First-principles data

| Formula | Symmetry | Method | Calculated band gap [eV] | experiment |
|---|---|---|---|---|
| Ba2SrTi2O7 | R-3m | r2SCAN meta-GGA | 3.96 | - |
| AgCd2AlSe4 | I-42m | HSE06 hybrid DFT | 1.86 | - |
| BaHgSe2 | Cmc21 | HSE06 hybrid DFT | 2.64 | BaHgSe2 (Pmc21): band gap 1.56 eV (optical diffuse reflectance spectroscopy) |
| Th3Ni3Sb4 | I-43d | HSE06 hybrid DFT | 1.01 | - |
| YZnAsS | R3m | HSE06+D3 | 0.63 | - |
| Ba2Ca3Si2N6 | C2/m | DD-r2SCANH with spin-orbit coupling | 3.40 | - |
| Ga24NbB7N32 | P1 | HSE06 hybrid DFT | 1.33 | - |
| Na2TaNbTe4 | Pmmn | HSE06 hybrid DFT | 0.85 | - |
| cubic lead(II) zirconate | - | HSE06 hybrid DFT | 3.48 | - |
| AgScS2 | I-42d | HSE06 hybrid DFT | 2.80 | - |
| CaLaYO4 | Pnma | HSE06 hybrid DFT | 4.59 | - |
| Ta2WMo2O14 | C2/m | DD-r2SCANH with spin-orbit coupling | 3.94 | - |